Simulation summary

According to optB86b-vdW, powellite (calcium molybdate) has a formation enthalpy of -2.72 eV per atom. Measurements on it find a formation enthalpy of -1541.4 kJ/mol (single crystal, 298 K). At the HSEsol level, ammonium dihydrogen arsenate (#122) shows a formation enthalpy of -0.99 eV per atom. Measurements on it find a formation enthalpy of -1059.8 kJ/mol (single crystal, 298.15 K). At the vdW-DF3-opt2 level, cubic Laves phase PrPt₂ shows a formation enthalpy of -1.05 eV per atom. According to BEEF-vdW, β-sodium disulfide (#194) has a formation enthalpy of -0.90 eV per atom. As measured, it has a formation enthalpy of -398 kJ/mol, or -1.03 eV/atom (powder, 298.15 K, experimental value quoted from the National Bureau of Standards tables). At the PBE+D3 level, pyrite-type manganese ditelluride (remark: D3 may have made this false) shows a formation enthalpy of -0.25 eV per atom. Measurements on it find a formation enthalpy of -125.6 kJ/mol. At the GGA-PBEsol level, Ce6Si4S17 (P-1) shows a formation enthalpy of -1.42 eV per atom. At the BLYP level, orthorhombic lithium borohydride (remark: it relaxed far from the starting structure) shows a formation enthalpy of -0.40 eV per atom. When LiBH4 (Pnma) is measured, the formation enthalpy is -45.6 kcal/mol (298 K). According to vdW-DF3-opt2, monoclinic potassium chlorate has a formation enthalpy of -0.87 eV per atom. Measurements on it find a formation enthalpy of -397.73 kJ/mol (298.15 K). At the vdW-DF3-opt2 level, KZn4(BO3)3 (P2/c) shows a formation enthalpy of -2.07 eV per atom. At the PBE+D3 level, cadmium antimonide (#61) shows a formation enthalpy of 0.00 eV per atom. As measured, it has a formation enthalpy of -14.4 kJ/mol (298 K). According to GGA-PBEsol, B19 TiPt (#51) has a formation enthalpy of -0.94 eV per atom. According to BEEF-vdW, NaLiHSiB3O8 (P21/c) has a formation enthalpy of -2.33 eV per atom.